DFT results

* tetragonal lead zirconium hafnium oxide Pb2ZrHfO6 (space group No. 99): MACE-MPA-0 (machine-learned potential) (remark: without LO-TO splitting) highest optical phonon frequency at Γ 726 cm-1
* orthorhombic Sc-Zr-Ga compound ScZrGa2 (space group No. 47): MACE-MPA-0 (machine-learned potential) (remark: without LO-TO splitting) highest optical phonon frequency at Γ 208 cm-1
* gamma-indium monoselenide (space group No. 160): DFT-LDA (remark: without LO-TO splitting) highest optical phonon frequency at Γ 227 cm-1; vs experimental value: highest zone-centre phonon 227 cm⁻¹ (gamma (layered), Raman)
* trigonal copper indium gallium oxide Cu2InGaO4 (space group No. 164), under 3 GPa: MACE-MPA-0 (machine-learned potential) (remark: without LO-TO splitting) highest optical phonon frequency at Γ 679 cm-1